Computed values

formula, space group, case, functional, computed lowest direct bandgap [eV], experiment
ordered Mg0.5Zn0.5O, Cm, "(010) face, d_slab = 6.5 Å", HSE06@PBE, 3.877, "Mg0.5Zn0.5O (alloy, P63mc): band gap 4.5 eV (film)"
ordered CdS0.5Se0.5, P3m1, "(11-20) face, d_slab = 8.6 Å", DFT-HSE06, 2.615, -
SnSSe, P3m1, "freestanding sheet, 3-layer slab", HSE06@PBE, 1.740, -
ordered ZnS0.5Se0.5, P63mc, "(10-10) face, d_slab = 10.1 Å", DFT-PBEsol, 1.595, -